compound & space group & system & method & remark & result & experiment \\
\hline
intermetallic Sc$_{3}$RhCo$_{2}$ & I4/mmm & at 4.5 gigapascals & r²SCAN & - & near-Fermi-level density of states (DOS, window half-width ≈ 0.4 eV) 0.408 states/eV per atom; spin polarization near E$_{F}$ 10.61 %; largest atomic spin magnetic moment 1.145 μ_B & - \\
intermetallic Fe$_{3}$Ir$_{13}$ & Amm2 & - & TM & - & near-Fermi-level density of states (DOS, window half-width ≈ 0.4 eV) 1.021 states/eV per atom; spin polarization near E$_{F}$ 1.16 %; largest atomic spin magnetic moment 2.800 μ_B & - \\
plutonium ruthenium silicide (PuRu$_{2}$Si$_{2}$) & Fmmm & - & PBEsol & not the ground state & near-Fermi-level density of states (DOS, window half-width ≈ 0.4 eV) 1.762 states/eV per atom; largest atomic spin magnetic moment 4.874 μ_B & - \\
cerium arsenide (CeAs$_{5}$) & P2$_{1}$/m & - & PBEsol+SOC & - & near-Fermi-level density of states (DOS, window half-width ≈ 0.4 eV) 1.461 states/eV per atom; largest atomic spin magnetic moment 0.312 μ_B; max. abs. orbital moment on a single atom 0.321 μ_B & - \\
intermetallic Hf$_{2}$TaTiCr$_{8}$ & P$\bar{4}$m2 & - & PBEsol & - & near-Fermi-level density of states (DOS, window half-width ≈ 0.4 eV) 0.654 states/eV per atom; G$_{Hill}$ 83.60 GPa; E$_{Hill}$ 222.7 GPa; elastic constant C$_{11}$ 335.1 GPa; elastic constant C$_{12}$ 156.7 GPa; elastic constant C$_{13}$ 171.0 GPa & - \\
Cr4BC & P4/mbm & - & SG4 & - & near-Fermi-level density of states (DOS, window half-width ≈ 0.4 eV) 0.842 states/eV per atom & - \\
intermetallic Ag$_{3}$AuIn$_{8}$ & P422 & - & r²SCAN & - & near-Fermi-level density of states (DOS, window half-width ≈ 0.4 eV) 0.346 states/eV per atom & - \\
HfFe6Ge6 & P6/mmm & -2.4% biaxial strain in the (10-10) plane, other dimensions held & AM05 & - & near-Fermi-level density of states (DOS, window half-width ≈ 0.4 eV) 0.955 states/eV per atom; spin polarization near E$_{F}$ -44.05 %; largest atomic spin magnetic moment 1.223 μ_B & HfFe6Ge6 (P6/mmm): ordered moment 1.9 μB (for Fe, at a low temperature, by neutron diffraction, on a powder) \\
Ge5Si10C & P3m1 & +2% biaxial strain in the (0001) plane & PBEsol & - & near-Fermi-level density of states (DOS, window half-width ≈ 0.4 eV) 0.089 states/eV per atom; ΔE vs. the undeformed cell 9.720 meV atom⁻¹; mean in-plane stress σ$_{∥}$ (positive = tensile) 3.910 GPa & - \\
Co3Pt4Cu5 & P3m1 & +1.5% uniaxial strain along [11-20], other dimensions held & HSE06 & - & near-Fermi-level density of states (DOS, window half-width ≈ 0.4 eV) 0.342 states/eV per atom; spin polarization near E$_{F}$ -6.85 %; largest atomic spin magnetic moment 2.355 μ_B & - \\
ordered MnAlSi$_{0.75}$Ge$_{0.25}$ & I4mm & ISPIN = 1 & v2-sregTM & - & near-Fermi-level density of states (DOS, window half-width ≈ 0.4 eV) 0.900 states/eV per atom & - \\
ordered Hf$_{0.25}$Zr$_{0.25}$Ti$_{0.5}$PdCuGa & I$\bar{4}$2m & at 5 gigapascals & r²SCAN & - & near-Fermi-level density of states (DOS, window half-width ≈ 0.4 eV) 0.393 states/eV per atom & - \\